DFT results

TaSi2C3 (Imm2) by SevenNet-l3i5 (machine-learned potential) (remark: without LO-TO splitting) => maximum zone-center phonon frequency (no LO-TO splitting) 717 1/cm
monoclinic NaOH (P21/m), +1.5% uniaxial strain along [010] by DFT (PBEsol) => lowest ω_opt(Γ) (< 0 if imaginary) -343.9 1/cm
TaMoGe2Si2 (Cm) by DFT (PBE) => volume 15.2 Å³/atom
wurtzite gallium(III) phosphide, +2% biaxial strain in the (10-10) plane, other dimensions held by DFT-LDA (remark: without LO-TO splitting) => maximum zone-center phonon frequency (no LO-TO splitting) 359 1/cm; vs experiment: unstrained GaP (F-43m): highest zone-centre phonon 366 cm⁻¹ (300 K, infrared reflectivity)
ordered In0.25Ga0.75Se (P3m1), -1.5% biaxial strain in the (0001) plane by PBE+D3(BJ) (remark: without LO-TO splitting) => maximum zone-center phonon frequency (no LO-TO splitting) 303 1/cm
ordered Hf0.5Ti0.5N (Pmmn), -3% biaxial strain in the (001) plane, other dimensions held by PET-MAD-S 1.6 (machine-learned potential) (remark: without LO-TO splitting) => maximum zone-center phonon frequency (no LO-TO splitting) 623 1/cm
RbPb2I5 (I4/mcm) by DFT (PBEsol) => enthalpy of formation -1.04 eV per atom
ε-dititanium nitride, -1.5% uniaxial strain along [100] by r²SCAN+rVV10 => DOS within ~0.2 eV of E_F 0.452 states/eV per atom
ordered AlP0.5As0.5 (P-4m2), +3% shear strain between [100] and [001] by DFT (PBE) => mean nearest-neighbour distance 2.407 Å, shortest As–neighbor distance in the first coordination shell 2.447 Å, first-shell As bond distance (max.) 2.478 Å
L12 AlNi3 by r²SCAN+rVV10 => net spin moment 0.22 Bohr magnetons per atom; vs experiment: saturation moment per atom 0.0575 μB (L12)
Li6In5Al (P3m1) by PET-MAD-S 1.6 (machine-learned potential) => volume 19.2 Å³/atom
InGaN2 (P3m1) by DFT (PBE) => volume 13.9 Å³/atom
LaSc5GaN7 (Cm) by PET-OMat-S+D3(BJ) (machine-learned potential) => volume 12.1 Å³/atom
WTiO4 (Cmmm) by PET-OMAD-S (machine-learned potential) => volume 10.7 Å³/atom
MoReS2Se2 (P-6m2) by PBE+D3(BJ) => cell length a 3.153 Å, lattice constant c 12.50 Å, mass per unit volume 7.777 g/cc, mean nearest-neighbour distance 2.468 Å
ordered Ba0.5Sr0.5ZrO3 (Amm2), +0.8% biaxial strain in the (100) plane by DFT (PBE) => harmonic average of the effective mass of holes over crystal directions 1.443 m_0, E_strain 1.554 meV per atom, direction-averaged in-plane stress σ_ip (positive for tension) 2.277 GPa
MoSiC2 (P3m1), +3% uniaxial strain along [0001], other dimensions held by PET-OMat-S (machine-learned potential) => lowest ω_opt(Γ) (< 0 if imaginary) 169.8 1/cm
Pb3Ge3WO12 (R3), -1% biaxial strain in the (0001) plane by PET-OMat-S (machine-learned potential) => E_strain 0.561 meV per atom, direction-averaged in-plane stress σ_ip (positive for tension) -0.480 GPa
InGa2Al3As6 (Pm) by PET-OMat-S+D3(BJ) (machine-learned potential) => volume 23.7 Å³/atom
GaAlNSb (Pm) by revTPSS => DOS within ~0.2 eV of E_F 0.231 states/eV per atom
CoNi2B3 (Amm2) by BLYP => volume 8.4 Å³/atom
NbWS4, two-dimensional (2D) nanosheet by DFT (PBE) => mean nearest-neighbour distance 2.431 Å, thickness excluding van der Waals radii 3.137 Å, cell length a 3.273 Å, cell parameter along the b axis 5.685 Å, mean bond length between the W site and its 6 nearest neighbours 2.429 Å
B1 niobium monocarbide by optB88-vdW => C44 163.8 GPa, VRH Poisson's ratio 0.226, polycrystalline longitudinal sound velocity 8.574 km/s, speed of sound (shear waves, polycrystal) 5.102 km/s, Debye temperature from elastic constants 746.2 K; vs experiment: C44 150 GPa (rock salt, single crystal), Poisson's ratio 0.22 (cubic, 293 K), Debye temperature 761 K (calorimetric, per gram-atom of alloy, low-temperature heat capacity)
SrCd2P2 (P-3m1) by SevenNet-0 (machine-learned potential) => enthalpy of formation -0.61 eV per atom
ordered MgS0.5Se0.25Te0.25 (Imma), Imma order with 62% unlike pairs by DFT (PBE) => volume 21.3 Å³/atom
PtNi3Cu2Al4 (P3m1), +1% biaxial strain in the (10-10) plane by PW91 => volume 14.3 Å³/atom
w-boron nitride, -3% biaxial strain in the (0001) plane by PET-MAD-S 1.6 (machine-learned potential) => volume 5.6 Å³/atom; vs experiment: unstrained BN (F-43m): volume 5.91 Å³/atom (diffraction)
ordered Ge0.5Si2.5N4 (Pm) by PET-OMAD-S+D3(BJ) (machine-learned potential) => enthalpy of formation -1.15 eV per atom
Zr3Mo2CrN6 (P3m1) by DFT (r2SCAN) (remark: not the ground state) => calculated E_gap 0.00 eV
Ni2NH (P-4m2), on the lattice of Ni2NF by DFT (PBE) => DOS within ~0.2 eV of E_F 0.420 states/eV per atom, mean magnitude of the group velocity on the Fermi surface 1.917 10⁵ m/s
LuGaGe (Imma), on the lattice of LuGaSn by DFT (PBE) => mean nearest-neighbour distance 2.877 Å, mean bond length between the Ge site and its 12 nearest neighbours 3.198 Å
Na3MnCPO7 (P2_1/m), +0.8% uniaxial strain along [010] by DFT (PBEsol) => net spin moment 0.38 Bohr magnetons per atom